Calculated properties

[PBEsol] tetragonal CsFeBr4 (P4/mmm): volume = 34.5 Å³/atom [experiment: CsFeBr4 (Pnma): volume = 36.72 Å³/atom (299 K, diffraction)]
[PBE] MgZnO2 (R3m): theoretical smallest direct gap = 1.722 eV [experiment: MgZnO2 (alloy, P63mc): band gap = 4.5 eV (film)]
[CHGNet 0.3.0 (machine-learned potential)] monoclinic LiMnO2 (P2/c): volume = 9.7 Å³/atom [experiment: LiMnO2 (Pmmn): volume = 9.26 Å³/atom (diffraction)]
[HSE06@PBE] hexagonal BN, +2% strain along the [1-100] axis, no transverse cell relaxation: theoretical smallest direct gap = 4.739 eV [experiment: BN (hexagonal (layered), P63/mmc): smallest direct gap = 6.42 eV (film, 300 K, photocurrent excitation spectroscopy)]
[PET-OMat-S (machine-learned potential)] monoclinic IrPtGeSi (Pm), -0.5% equibiaxial strain in (010): energy relative to the unstrained cell = 0.463 meV/atom, mean in-plane stress, positive in tension = -0.999 GPa
[r²SCAN] Ba3SrZr2O8 (Amm2), +1.5% uniaxial strain along [001] (remark: doubtful): electron effective mass = 0.55 m_e
[LDA] Co7Ge4 (P-6m2), +1.5% biaxial strain in the (0001) plane, other dimensions held: magnetic moment = 0.22 μB/atom
[PBEsol] trigonal Cu2SSe (P3m1), +1% equibiaxial strain in (0001): density of states within about 0.4 eV of the Fermi level = 0.331 states/eV per atom, energy relative to the unstrained cell = 1.882 meV/atom, mean in-plane stress, positive in tension = 1.813 GPa